Simulation summary

r2SCAN predicts that the zirconium titanium nitride Zr$_{2}$TiN$_{4}$ (space group Amm2, orthorhombic) has an average volume per atom of 11.3 A^3/atom. r2SCAN predicts that Li$_{4}$O(O$_{2}$) (space group Fddd, orthorhombic) has an average volume per atom of 8.3 A^3/atom. r2SCAN+U gives the sodium titanium fluoride Na$_{2}$Ti$_{3}$F$_{8}$ (space group C2/m, monoclinic) an average volume per atom of 14.3 A^3/atom. r2SCAN gives Ti3N4 (space group Fd-3m) an average volume per atom of 10.8 A^3/atom. r2SCAN+rVV10 predicts that CuCdSi$_{3}$As$_{5}$ (space group C222$_{1}$, orthorhombic) has an average volume per atom of 21.7 A^3/atom. r2SCAN+rVV10 predicts that Ni$_{3}$CuGe$_{3}$Si (space group Pm, monoclinic) has an average volume per atom of 13.2 A^3/atom. r2SCAN predicts that InNbO3 (space group Pbca) has an average volume per atom of 15.2 A^3/atom. r2SCAN gives the tantalum chromium carbide Ta$_{2}$Cr$_{2}$C$_{3}$ (space group R$\bar{3}$m, rhombohedral) an average volume per atom of 11.2 A^3/atom. r2SCAN+rVV10 predicts that Zn2TeSe (space group I-42d) has an average volume per atom of 25.1 A^3/atom. r2SCAN+rVV10 gives NbP$_{2}$Se$_{7}$ (space group Cmce, orthorhombic) an average volume per atom of 26.0 A^3/atom. r2SCAN predicts that Au2RuO6 (space group P21/m) has an average volume per atom of 16.4 A^3/atom. r2SCAN+U+rVV10 predicts that Cu3FeGa2Rh2O9 (space group P-6m2) has an average volume per atom of 11.2 A^3/atom. r2SCAN gives the barium molybdenum oxide BaMo$_{2}$O$_{6}$ (space group P$\bar{1}$, triclinic) an average volume per atom of 15.0 A^3/atom. r2SCAN+rVV10 predicts that C$_{3}$O$_{2}$ (space group I$\bar{4}$m2, tetragonal) (spin-unpolarized) has an average volume per atom of 7.0 A^3/atom. r2SCAN+U predicts that the manganese chromium ruthenium oxide MnCrRuO$_{6}$ (space group P4$_{2}$nm, tetragonal) has an average volume per atom of 9.9 A^3/atom. r2SCAN+rVV10 gives Sn3S5 (space group P21/m) an average volume per atom of 24.1 A^3/atom. r2SCAN gives the vanadium zinc silicide V$_{2}$ZnSi$_{3}$ (space group P$\bar{1}$, triclinic) an average volume per atom of 12.9 A^3/atom. r2SCAN predicts that ScTaCo$_{4}$Al$_{2}$ intermetallic (space group P4/mmm, tetragonal) has an average volume per atom of 13.2 A^3/atom. r2SCAN predicts that Pb11Mg18O40 (space group C2/m) has an average volume per atom of 12.2 A^3/atom. r2SCAN gives Y$_{2}$Th$_{2}$Cr$_{8}$Al$_{5}$GeC$_{6}$ (space group Amm2, orthorhombic) an average volume per atom of 14.3 A^3/atom. r2SCAN predicts that alpha-B$_{2}$O$_{3}$ (space group P3$_{1}$21, trigonal) has an average volume per atom of 9.2 A^3/atom. As measured, it has a volume of 9.05 Å³/atom (diffraction). r2SCAN+U gives α-Mn$_{2}$SiO$_{4}$ an average volume per atom of 11.6 A^3/atom. When it is measured, the volume is 11.62 Å³/atom (diffraction). r2SCAN+rVV10 gives MgPNS$_{2}$ (space group R$\bar{3}$, rhombohedral) an average volume per atom of 23.0 A^3/atom. r2SCAN gives CaRhAl (space group Pnma) an average volume per atom of 19.3 A^3/atom. r2SCAN+rVV10 gives MnGeS$_{3}$ (space group P$\bar{1}$, triclinic) an average volume per atom of 21.5 A^3/atom. r2SCAN gives MnFe$_{2}$CoBe$_{8}$ intermetallic (space group P$\bar{4}$m2, tetragonal) an average volume per atom of 8.7 A^3/atom. r2SCAN+rVV10 predicts that the scandium tin oxide Sc$_{2}$SnO$_{5}$ (space group C2/c, monoclinic) has an average volume per atom of 12.1 A^3/atom. r2SCAN predicts that La2Zn2BN3 (space group Immm) has an average volume per atom of 17.0 A^3/atom. r2SCAN gives the rhodium vanadium oxide RhVO$_{4}$ (space group Cmcm, orthorhombic) an average volume per atom of 12.0 A^3/atom. r2SCAN gives FeCoAl$_{3}$ intermetallic (space group P4/mmm, tetragonal) an average volume per atom of 13.8 A^3/atom. r2SCAN predicts that Fe$_{5}$Co$_{3}$ intermetallic (space group P4/mbm, tetragonal) has an average volume per atom of 11.4 A^3/atom. r2SCAN predicts that the yttrium rhodium germanide Y$_{4}$Rh$_{7}$Ge$_{6}$ (space group Cmmm, orthorhombic) has an average volume per atom of 17.2 A^3/atom.